Crystal  Symmetry  Case  Functional  Remark  Result  lab value
trigonal Al3N2Sb  P3m1  at the lattice parameters of Al3N2As  rev-vdW-DF2  -  computed band gap 0.00 eV  -
monoclinic CrGaNbVO8  Cm  -  PBEsol+U  -  mean electron mass 3.52 m_e  -
cubic Cu3VS4  P-43m  -  HSE  doubtful  computed band gap 0.54 eV  band gap = 1.55 eV (powder, optical spectroscopy)
monoclinic ordered Zr0.5Ti0.5Br4  P2  at the lattice parameters of HfZrBr8  r2SCAN+D3(BJ)  -  lowest optical phonon at the zone centre (negative if imaginary) 27.12 cm⁻¹  -